1. HfTiSnO6 (P312), at 3 GPa: HSE06 calculated smallest direct gap 4.185 eV
2. SrO₂ (strontium peroxide) (Cmcm), +2.25% uniaxial deformation along [001], cell otherwise fixed: GW (G0W0 from HSE06) calculated smallest direct gap 6.242 eV
3. palmierite-type strontium orthovanadate: r²SCAN+D3(BJ)-ATM calculated smallest direct gap 4.263 eV; vs measured: band gap = 3.45 eV (powder, 295 K, UV-visible diffuse reflectance)
4. half-Heusler TiPtGe (F-43m), at 12 GPa: HSE06 calculated smallest direct gap 2.732 eV
5. CaMgGe (P4/nmm): r²SCAN-L calculated smallest direct gap 0.364 eV
6. CsNa₂LaI₆ (R3): DD-RSH-CAM calculated smallest direct gap 5.788 eV
7. B₂NP (P4̄m2): GW (G0W0 from r²SCAN) calculated smallest direct gap 2.417 eV
8. chalcopyrite silver gallium selenide, +0.8% axial strain in the [110] direction: DD-r²SCANH calculated smallest direct gap 1.554 eV; vs measured: unstrained AgGaSe2 (I-42d): band gap = 1.83 eV (direct)
9. B2PSb (R3m), +3% biaxial strain in the (0001) plane: HSEsol calculated smallest direct gap 1.726 eV
10. Na₂HgSe₂ (I4/mmm), (001) biaxial strain, ε = -1.6%: HSE06 calculated smallest direct gap 2.269 eV
11. Al3PAsSb (P3m1): r²SCANh calculated smallest direct gap 1.618 eV
12. Cu₂CdGeS₂Se₂ (Fmm2), (001) biaxial strain, ε = -3.6%: PBEsol (remark: doubtful: the gap is so narrow that the bands may be crossed or inverted) calculated smallest direct gap 0.098 eV